Simulation summary

crystal & space group & case & measured & theory & cell volume per atom [Å^3/atom] \\
\hline
RuCo & P3m1 & +1% biaxial strain in the (0001) plane & - & MACE-MPA-0 (machine-learned potential) & 12.7 \\
rocksalt cerium monotelluride & - & - & volume 31.95 Å³/atom (diffraction) & DFT (PBEsol) & 30.3 \\
AlPO4 & I-4 & -1.2% uniaxial strain along [110] & unstrained AlPO4 (P3121): volume 12.86 Å³/atom (diffraction) & MACE-MPA-0 (machine-learned potential) & 16.2 \\
InGaPAs & R3m & - & - & DFT (PBE) & 25.1 \\